Simulation summary

Pb2SnTiS6 in Amm2, at 4 GPa
functional: AM05
atomic volume: 22.2 A^3/atom

Ba2CeWS6 in P4/mmm
functional: DFT (PBEsol)
formation enthalpy: -1.39 eV/atom

AlBAs₂ in Amm2
functional: r²SCAN+rVV10
remark: doubtful: it includes the strain energy of another functional's geometry
formation enthalpy: 0.31 eV/atom

rock-salt SrTe in Fm-3m, -2.4% biaxial strain in the (111) plane
functional: DFT (PBEsol)
lowest ω_opt(Γ) (< 0 if imaginary): 124.1 cm^-1
average electronic part of the relative permittivity: 6.337
long-wavelength index of refraction (isotropic average): 2.517
signed birefringence (n_ε − n_ω): 0.013
experiment: unstrained SrTe (Fm-3m): refractive index = 2.408 (at 589 nm)

VHfZrNbO₈ in I4̄
functional: r²SCAN+D3(BJ)
largest atomic spin magnetic moment: 1.489 μ_B

GaSb
functional: PBE0
calculated band gap: 1.44 eV
experiment: band gap = 0.7 eV (ZnS type, 298 K)

SiPCl in P1, +1.6% strain along [001], no Poisson relaxation
functional: GLLB-SC
remark: doubtful
average electron effective mass: 0.98 mₑ

Li3PSeS3 in Aem2
functional: DFT (LDA)
orientationally averaged effective hole mass (harmonic average): 1.200 mₑ

PtNi3 in Pm-3m, on the lattice of MnNi3
functional: DFT (PBEsol)
electronic density of states near the Fermi level (within about 0.2 eV): 1.582 states/eV per atom
spin polarization P close to the Fermi level: -49.52 %
Hill shear modulus: 135.2 GPa
VRH Young's modulus: 358.9 GPa
C11: 454.1 GPa
C12: 293.1 GPa

ZrI₅ in Cmcm
functional: PBE+D3(BJ)
atomic volume: 36.7 A^3/atom

Ge₂HfTiO₆ in P4/mmm
functional: MACE-MPA-0 (machine-learned potential)
lowest ω_opt(Γ) (< 0 if imaginary): -251.5 cm^-1

NaLiClBr in R3m
functional: DFT (PBE)
Hill shear modulus: 11.31 GPa
VRH Young's modulus: 29.42 GPa
C11: 38.24 GPa
C12: 19.75 GPa
C13: 14.67 GPa

sudburyite (PdSb), +4.5% (101̄0) biaxial strain
functional: DFT (PBEsol)
electronic density of states near the Fermi level (within about 0.2 eV): 0.478 states/eV per atom

InBaH₃ in Pm3̄m
functional: SevenNet-0 (machine-learned potential)
Hill shear modulus: 4.62 GPa
VRH Young's modulus: 13.21 GPa
C11: 43.66 GPa
C12: 25.54 GPa
C44: 2.84 GPa
ν_VRH: 0.430

YAlSe₃ in R3̄c
functional: DFT (PBE)
calculated band gap: 0.73 eV

VSi₃C₄ in P3m1
functional: MACE-MPA-0 (machine-learned potential)
formation enthalpy: -0.15 eV/atom

Ni₆MoSi₆ in P6/mmm, +1.2% (0001) biaxial strain
functional: DFT (PBE)
a-axis lattice constant: 4.936 Å
unit-cell parameter c: 7.478 Å
crystal density: 6.491 g/cm3
mean nearest-neighbour distance: 2.375 Å
shortest bond length from Ni to its first coordination sphere: 2.349 Å
first-shell Ni bond distance (max.): 2.553 Å

Mg₃Zn₂CdO₆ in Pm, ε_[010] = -0.8%, uniaxial
functional: PET-MAD-S 1.6+D3(BJ) (machine-learned potential)
atomic volume: 12.3 A^3/atom

HfTiO4 in I-4m2
functional: PBE+U
atomic volume: 13.2 A^3/atom

LaOBiS₂, two-dimensional crystal, ε_biax = +0.8% in plane
functional: DFT (PBE)
calculated band gap: 0.94 eV

ScInO₃ in R3c, +0.5% (101̄0) biaxial strain
functional: RPBE
atomic volume: 13.1 A^3/atom

SnZnO₂ in P4mm
functional: HSE06@PBE
calculated minimum direct energy gap: 2.471 eV

WMoSe₄, two-dimensional crystal
functional: HSEsol
remark: doubtful: the step to a band edge, which was taken from another method's bands, may not hold here
ionization potential: 5.45 eV

Na₂H₂OSe in Pm
functional: DFT (LDA)
shortest bond length from H to its first coordination sphere: 0.978 Å
first-shell H bond distance (max.): 1.498 Å

sinoite (Si₂N₂O), ε_[100] = +2%, uniaxial
functional: PET-MAD-S 1.6 (machine-learned potential)
atomic volume: 12.0 A^3/atom
experiment: unstrained Si2N2O (Cmc21): volume = 11.76 Å³/atom (diffraction)

SnSi₅C₄Ge₂ in P3m1, ε_[11̄00] = -0.5%, uniaxial
functional: PET-OMat-S (machine-learned potential)
atomic volume: 14.5 A^3/atom

NbWS2Se2, sheet
functional: DFT (r2SCAN)
work function φ: 5.70 eV

Y₂Co₂O₃S₃ in P4̄m2
functional: PW91
remark: doubtful: it includes the strain energy of another functional's geometry
formation enthalpy: -1.52 eV/atom

Cd₃HgS₂Se₂ in Pmm2
functional: PBE+D3(BJ)
bulk modulus: 54 GPa

Au₃CuIn₄ in P2/m
functional: PET-MAD-S 1.6 (machine-learned potential)
remark: doubtful: it relaxed to a cell whose proportions differ from the given one's by over 8%
Hill shear modulus: 19.37 GPa
VRH Young's modulus: 52.96 GPa
ν_VRH: 0.367
v_L (polycrystal): 2.908 km s⁻¹
transverse elastic wave velocity in the polycrystal: 1.333 km s⁻¹
elastic Debye temperature θ_D: 161.6 K

α-TeO₂ in P4₁2₁2, ε_[110] = -2.4%, uniaxial
functional: DFT (r2SCAN)
average electron effective mass: 0.88 mₑ

TiMo₄Cr₃N₈ in P3m1, -4.5% (0001) biaxial strain
functional: MACE-MPA-0 (machine-learned potential)
total energy per atom referenced to zero strain: 88.67 meV atom⁻¹
average in-plane stress (σ_xx + σ_yy)/2 (tensile > 0): -35.83 GPa